Computed values

Mg2TaO4 (Cm) by r2SCAN meta-GGA -> V/N 11 Å3/atom
CaCO3 (P63/mmc) by r2SCAN meta-GGA -> V/N 15 Å3/atom; vs measured: CaCO3 (R-3c): volume 12.23 Å³/atom (298 K, diffraction)
Ga3SbAs2 (P42/mmc) by r2SCAN+rVV10 -> V/N 25 Å3/atom
(ClO2F)2·HF (P1) by r2SCAN+rVV10 -> V/N 14 Å3/atom
Cr3Th4N8 (I4/mmm) by DFT (PBEsol) -> V/N 13 Å3/atom
ScTi4P5 (P63/mmc) by r2SCAN+rVV10 -> V/N 16 Å3/atom
Zn3PtO5 (C2/m) by r2SCAN meta-GGA -> V/N 11 Å3/atom
Co3In3P4 (Cmc21) by r2SCAN+rVV10 -> V/N 16 Å3/atom
Ti2SiN4 (C2/m) by r2SCAN meta-GGA -> V/N 11 Å3/atom
BPSe3 (P-3) by r2SCAN+rVV10 -> V/N 23 Å3/atom
BaMn3Se4 (Cmcm) by r2SCAN meta-GGA -> V/N 24 Å3/atom
CsPO3 (Pbcm) by r2SCAN0 -> V/N 21 Å3/atom
zinc titanium nitride (ZnTiN2) (P4/nmm) by r2SCAN meta-GGA -> V/N 12 Å3/atom
Sc2SnO4 (Pnma) by r2SCAN+rVV10 -> V/N 13 Å3/atom
SrSnO (P21/m) by r2SCAN meta-GGA -> V/N 24 Å3/atom
Cu9Ge (P1) by r2SCAN meta-GGA -> V/N 12 Å3/atom
PNTe (Pca21) by r2SCAN+rVV10 -> V/N 19 Å3/atom
VPdAu (Pmmn) by r2SCAN meta-GGA -> V/N 15 Å3/atom
NiCoO2 (R-3m) by r2SCAN meta-GGA -> V/N 9 Å3/atom
Y2PaRh2 (C2/c) by r2SCAN meta-GGA -> V/N 24 Å3/atom
Mn(SO4)F (C2/c) by r2SCAN+U -> V/N 16 Å3/atom
TaVSbTe6 (P21/m) by r2SCAN+rVV10 -> V/N 28 Å3/atom
YSi5 (P2/m) by r2SCAN meta-GGA -> V/N 20 Å3/atom
Na3SbTeSe3 (R3m) by r2SCAN+rVV10 -> V/N 27 Å3/atom
Nb2VS4 (Pnnm) by r2SCAN meta-GGA -> V/N 17 Å3/atom
CaPd2O2(SeO4) (P-1) by r2SCAN meta-GGA -> V/N 14 Å3/atom
ZrGaSi2 (Pmmn) by r2SCAN meta-GGA -> V/N 17 Å3/atom
MnFeO3 (Cc) by r2SCANh -> V/N 10 Å3/atom
YCo2Cu (R-3m) by DFT (PBEsol) -> V/N 14 Å3/atom
ZnGeSiO5 (Pc) by r2SCAN meta-GGA -> V/N 15 Å3/atom
Cu5AgP2 (P-4) by r2SCAN+rVV10 -> V/N 13 Å3/atom
SrZnSn5 (Cc) by r2SCAN meta-GGA -> V/N 32 Å3/atom